Simulation summary

Hg₂Cd₅S₇ [R3m] was studied in DFT (PBEsol), where its calculated electronic band gap equals 0.35 eV.
PbSi₄C₂Ge₃ [R3m] (+1.2% biaxial strain parallel to (0001)) was studied in GFN1-xTB (tight binding), where its calculated electronic band gap equals 0.00 eV.
Within WC, LiAuSe [P4/mmm] is found to have a calculated electronic band gap of 0.00 eV.
GaB₃SbAs₃ [R3m] (Cm-ordered, unlike-pair fraction 50%) was studied in PBE+D3(BJ), where its calculated electronic band gap equals 0.16 eV.
Within HSE06@PBE, K2HI [P4/mmm] (at 1 GPa) is found to have a calculated electronic band gap of 3.46 eV.
Measurements on CrSb (P63/mmc) find a band gap of 0 eV (a metal, no gap). Within r2SCAN meta-GGA, NiAs-type CrSb [P6₃/mmc] (spin polarization neglected) is found to have a calculated electronic band gap of 0.00 eV.
Within revPBE, Ga₃InCu₄O₈ [C2/m] is found to have a calculated electronic band gap of 0.95 eV.
Within WC, GaNi₆Si [P4/mmm] (+2% [110] uniaxial strain, lateral dimensions fixed) is found to have a calculated electronic band gap of 0.00 eV.
In experiments on unstrained SnS (Pnma), the band gap is 1.1 eV. Within revPBE, α-SnS [Pnma] (+1% uniaxial strain along [001]) is found to have a calculated electronic band gap of 0.79 eV.
An atomically thin sheet of ZrSSe (biaxially strained in plane by +1%) was studied in HSE06@PBE, where its calculated electronic band gap equals 1.67 eV.
As measured, CdSe (wurtzite, P63mc) has a band gap of 1.75 eV (300 K). Within PBE+D3, CdSe [Fm-3m] is found to have a calculated electronic band gap of 0.00 eV.
GeSi2O6 [C2] was studied in DFT-LDA, where its calculated electronic band gap equals 4.16 eV.
Experimentally, Mo2Se3Te (alloy, P63/mmc) has an optical gap of 1.42 eV (1 layer, photoluminescence peak). Within GW (G0W0 from LDA), Mo2Se3Te [P3m1] (+2.4% biaxial strain in the (0001) plane, other dimensions held) is found to have a calculated electronic band gap of 0.75 eV.
HfZrTiN3 [Imm2] (-3% biaxial strain in the (001) plane, other dimensions held) was studied in DFT (PBE), where its calculated electronic band gap equals 0.00 eV.
Within HSE06@PBE, Hf₃SnO₈ [Cmmm] is found to have a calculated electronic band gap of 4.48 eV.
As measured, Ba2ZrTiO6 (alloy, Pm-3m) has a band gap of 3.3 eV (diffuse reflectance). Ba2ZrTiO6 [Fm-3m] was studied in B3LYP, where its calculated electronic band gap equals 4.24 eV.